Within DFT-HSE06, Nb₃LaO₆ [P6₃/mcm] is found to have a net magnetic moment μ of 0.00 μB per atom.
Ag₃CsS₂ [P-3m1] was studied in DFT-r2SCAN, where its E_form equals -0.53 eV per atom.
Within DFT-r2SCAN, the (10-11) surface of CoPd2Be15 [P3m1] (no spin) is found to have a γ_surf of 2.37 J m-2.
Ni₂Sr₃Ge₂H₃F [Imm2] was studied in DFT-r2SCAN, where its mean atomic volume equals 17.3 Å^3/atom.
Within DFT-r2SCAN, ordered Sn₀.₅Ge₀.₅O [P4mm] is found to have a calculated VBM–CBM gap of 0.97 eV.
CaB2C4 [Ama2] was studied in DFT-r2SCAN, where its net magnetic moment μ equals 0.00 μB per atom.
Within r2SCAN, at 300 K with vibrations, Ag₂Li₃F₄ [P-3m1] is found to have a vibrationally corrected r²SCAN volume at 300 K of 10.62 Å^3/atom.
Within optB86b-vdW, CuNdCsTe₃ [R3m] is found to have a mass per unit volume of 5.72 g/cm^3, an energy above the convex hull of competing phases of 132 meV/atom and an electronic density of states at the Fermi level N(EF) of 0.56 per eV per atom.
Within DFT-HSE06, La₂Pb₄O₇ [P-1] is found to have a calculated minimum direct energy gap of 3.48 eV, a calculated SOC-corrected band gap of 3.33 eV, a mass per unit volume of 7.39 g/cm^3 and an energy above the convex hull of competing phases of -31 meV/atom.
Within the Bethe-Salpeter equation (on r2SCAN's bands), VAgRb₂Se₄ [Ibam] is found to have a S1 exciton binding energy (BSE) of 0.682 eV, a splitting between the lowest singlet and the first non-dark singlet of 297 meV and a singlet–triplet energy gap ΔEST of 133.5 meV.
NiMgO₂ [P4/mmm] (temperature: 300) was studied in DFT-HSE06, where its Γ_4ph/Γ_total of heat-carrying modes (300 K, BTE, HSE06) equals 8.0 % and its κ-weighted median phonon MFP (HSE06, BTE, 300 K) equals 306.6 nm.
As measured, Sn2TiO4 (P42/mbc) has an optical gap of 1.5 eV (roughly, the onset of the photovoltage, at an unstated temperature, by surface photovoltage spectroscopy, on a powder). Sn₂TiO₄ [P4₂/mbc] was studied in DFT-HSE06, where its calculated minimum direct energy gap equals 2.03 eV.